First-principles data

[HSE06@PBE] AlNbO4 [Cmmm, No. 65]: calculated electronic band gap = 3.45 eV
[LDA] rhombohedral Al4C3 [R-3m], +1.5% biaxial strain in the (0001) plane: calculated electronic band gap = 1.31 eV [observed: unstrained Al4C3 (R-3m): band gap = 3.0 eV (approximate value)]
[HSE06@PBE] 6H-ZnS: calculated electronic band gap = 3.42 eV [observed: band gap = 3.84 eV (6H)]
[GW (G₀W₀@LDA)] YScAlN3 [P3m1, No. 156], in the YScGaN3 lattice: calculated electronic band gap = 1.31 eV
[GGA-PBE] tetragonal BaTiO3 [P4mm], +1.5% biaxial strain in the (100) plane: calculated electronic band gap = 1.73 eV [observed: unstrained BaTiO3 (P4mm): band gap = 3.2 eV]
[PBE+D3(BJ)] ordered AlSe0.5S0.5 [P-6m2, No. 187]: calculated electronic band gap = 1.26 eV
[GGA-PBEsol] ordered In1.5Al1.5N2Sb [P3m1, No. 156]: calculated electronic band gap = 0.00 eV
[HSEsol] ferroelectric LiNbO3: calculated electronic band gap = 4.86 eV [observed: optical gap = 3.7 eV (298 K)]